First-principles data

optB86b-vdW run on RaPdI₆ (R-3m, no. 166) finished: volume = 37.9 Å³/atom
HISS run on Mo₇Ag (P4/mmm, no. 123) finished: density of states within about 0.2 eV of the Fermi level = 0.646 states/eV per atom
DFT-PBEsol run on V3MoRu2 (P4/mmm) finished: resistivity times mean free path, ρλ (in the basal plane) = 9.388 10⁻¹⁶ Ω m², resistivity times mean free path, ρλ (along c) = 13.71 10⁻¹⁶ Ω m², Poisson's ratio (Hill average) = 0.319, longitudinal speed of sound in a polycrystal = 6.639 km/s, transverse speed of sound in a polycrystal = 3.421 km/s, elastic Debye temperature = 480.0 K
DFT-HSE06 run on ordered ZnGa₀.₅Al₀.₅ (C2/m, no. 12), P = 4 GPa finished: lowest optical phonon at the zone centre (negative if imaginary) = 78.48 cm⁻¹
DFT-PBEsol run on Ga2O3 (Pbcn), +1% biaxial strain in the (010) plane, other dimensions held (remark: without LO-TO splitting) finished: highest zone-center phonon = 686 cm-1 [expt.: unstrained Ga2O3 (monoclinic beta, C2/m): highest zone-centre phonon = 766.9 cm⁻¹ (single crystal, 293 K, polarized micro-Raman)]
r2SCAN+SOC run on CsCu₃SSe (P3m1, no. 156) finished: formation energy = -0.58 eV/atom
DFT (LDA) run on tetragonal PbTiO3 (P4mm), +2.4% shear strain between [100] and [001] (remark: doubtful: it relaxed to a cell whose proportions differ from the given one's by over 8%) finished: energy relative to the unstrained cell = 1.531 meV/atom, shear stress = 1.829 GPa
DFT-HSE06 run on ordered In₀.₆Ga₀.₄P (Imm2, no. 44) finished: theoretical band gap = 1.74 eV
optB86b-vdW run on ZrTi₂SSe₅ (Cm, no. 8) finished: density of states within about 0.4 eV of the Fermi level = 0.323 states/eV per atom
PET-OMat-S (machine-learned potential) run on Al3P2As (C222), at 4.5 GPa finished: mean lattice thermal conductivity at 300 K = 37.02 W/(m K), mean lattice thermal conductivity at 300 K with a single isotope of each element = 37.02 W/(m K)
DFT (LDA) run on Sc₃RuRh₂ (P-3m1, no. 164) finished: volume = 15.6 Å³/atom
SevenNet-l3i5 (machine-learned potential) run on Zr₂PdIn (P4/mmm, no. 123) finished: elastic constant C44 = 30.67 GPa, Poisson's ratio (Hill average) = 0.338, longitudinal speed of sound in a polycrystal = 3.791 km/s, transverse speed of sound in a polycrystal = 1.874 km/s, elastic Debye temperature = 227.3 K
DFT-r2SCAN run on cubic double perovskite Sr₂MnTeO₆ (remark: not the ground state) finished: largest spin moment on one atom = 4.277 μB
PBEsol+D3(BJ) run on BaCaOS (P6₃mc, no. 186) finished: elastic constant C33 = 67.08 GPa, elastic constant C44 = 25.81 GPa, Poisson's ratio (Hill average) = 0.355, longitudinal speed of sound in a polycrystal = 4.658 km/s, transverse speed of sound in a polycrystal = 2.206 km/s, elastic Debye temperature = 254.4 K
DFT-r2SCAN run on Cs₂H₂FCl₃ (Fmm2, no. 42), uniaxially strained by +1.2% along [100] (remark: without LO-TO splitting) finished: highest zone-center phonon = 2833 cm-1
DFT-HSE06 run on B₅Bi₂As₂Sb (R3m, no. 160), biaxial ε∥ = -1%, (0001) plane finished: theoretical smallest direct gap = 1.250 eV